Calculated properties

With LAK, we obtain for ordered Mg0.5Cd0.5O (R-3m) (lattice parameters set to MgZnO2 values) a computed band gap of 3.0 eV.
In the lab, TiO2 (Pbcn) shows an optical gap of 3.18 eV (nanostructure, roughly, taken as an indirect gap, at an unstated temperature, by EELS and diffuse reflectance, on a nanocrystalline powder). Calculations on α-PbO2-type TiO2 (+2.4% equibiaxial strain in (010)) with SCAN yield a computed band gap of 2.7 eV.
In the lab, unstrained H2 (P63/mmc) shows a band gap of 14.5 eV (vacuum-ultraviolet absorption). With GW (G0W0 from LDA), we obtain for H (I4/mmm) (+2.4% uniaxial strain along [001], other dimensions held) a computed band gap of 14.4 eV.
With GGA-PBE, we obtain for Hf3ZrSe8 (C2/m) (+2% biaxial strain in the (100) plane, other dimensions held) a computed band gap of 0.6 eV.
Calculations on PCl5 (P21/c) with PBE+D3(BJ) (remark: doubtful) yield a computed band gap of 2.3 eV.
With GGA-PBE, we obtain for a nanosheet of MoS2 (lattice parameters set to MoSe2 values) a computed band gap of 0.8 eV.
With PBE0@PBE, we obtain for Na4Mg2SeS3 (Fmm2) a computed band gap of 4.3 eV.
With PBEsol+D3, we obtain for monoclinic BaBiO3 (C2/m) a computed band gap of 0.0 eV.